Calculated properties

[DFT (r2SCAN)] BaAgSi [P63/mmc]: ρ(300 K) = 31.9 uOhm cm
[DFT (r2SCAN)] ZrPd2Ag [I4/mmm]: ρ(300 K) = 10.6 uOhm cm
[DFT-PBEsol] TiZr2Al [I4/mmm]: ρ(300 K) = 43.4 uOhm cm
[DFT-PBEsol] hexagonal OsB2: ρ(300 K) = 42.0 uOhm cm [expt.: OsB2 (orthorhombic, Pmmn): resistivity = 36 μΩ cm (ceramic, 300 K, four-probe ac resistivity)]
[DFT-PBEsol] Zr2CAs [R3m], at the lattice parameters of Ti2CAs: ρ(300 K) = 19.0 uOhm cm
[DFT-PBEsol] WMoRu3Ag3 [Amm2], at the lattice parameters of WMoRu3Ir3: ρ(300 K) = 33.8 uOhm cm
[DFT-PBEsol] HfZr3N [Pm-3m] (remark: doubtful: two programs disagree under PBEsol): ρ(300 K) = 25.6 uOhm cm
[DFT-PBEsol] HfTa5N6 [P-6m2], at the lattice parameters of HfZr5N6: ρ(300 K) = 60.1 uOhm cm
[DFT-PBEsol] Cd4LaY [F-43m]: ρ(300 K) = 50.8 uOhm cm
[DFT-PBEsol] YScAg2 [P4/mmm]: ρ(300 K) = 23.2 uOhm cm
[DFT (r2SCAN)] ZrRh2Pd [P4/mmm], at the lattice parameters of TiRh2Pd: ρ(300 K) = 10.1 uOhm cm
[DFT-PBEsol] Ta2NbCN2 [Cm]: ρ(300 K) = 21.2 uOhm cm